{"formula": "BaBeGeO₄", "sg": "Cm", "case": "lattice parameters set to BaBeSiO₄ values", "xc": "DFT-r2SCAN", "calculated minimum direct energy gap [eV]": 4.847}
{"formula": "HfIn₆", "sg": "Fm3̄m", "xc": "DFT-PBEsol", "heat of formation [eV atom⁻¹]": -0.05}
{"formula": "Mg4S2SeTe", "sg": "Cm", "xc": "MACE-MPA-0 (machine-learned potential)", "heat of formation [eV atom⁻¹]": -1.22}
{"formula": "Ge", "sg": "P4₂/mnm", "xc": "DFT-r2SCAN", "atomic volume [Å³/atom]": 26.0, "measured": "Ge (Fd-3m): volume = 22.63 Å³/atom (diffraction)"}
{"formula": "AgIn2NiSb2", "sg": "F222", "xc": "PBEsol+DMFT", "highest long-lived on-site d-electron moment in the paramagnetic (PM) phase [μ_B]": 0.051, "highest instantaneous on-site magnetic moment of the d electrons [μ_B]": 0.968, "quasiparticle mass enhancement": 1.130}
{"formula": "Ba₂CaWO₆", "sg": "C2/m", "case": "-1% [001] uniaxial strain", "xc": "rev-vdW-DF2", "calculated minimum direct energy gap [eV]": 2.921, "measured": "unstrained Ba2CaWO6 (I4/m): band gap = 3.6 eV (powder, diffuse reflectance)"}
{"formula": "MgSiO₃ post-perovskite", "sg": "Cmcm", "case": "-1% [010] uniaxial strain", "xc": "DFT-PBEsol", "atomic volume [Å³/atom]": 8.1, "measured": "unstrained MgSiO3 (Pbca): volume = 10.41 Å³/atom (diffraction)"}
{"formula": "SbTeS₂", "sg": "P1", "xc": "optB86b-vdW", "remark": "doubtful: it includes the strain energy of another functional's geometry", "heat of formation [eV atom⁻¹]": -0.17}